Computed values

DFT (PBE) run on orthorhombic SnAg3 finished: ΔE_f = 0.0 eV per atom; vs experiment: formation enthalpy = -18.76 kJ/mol (298.15 K, solid-state EMF at 327-427 K)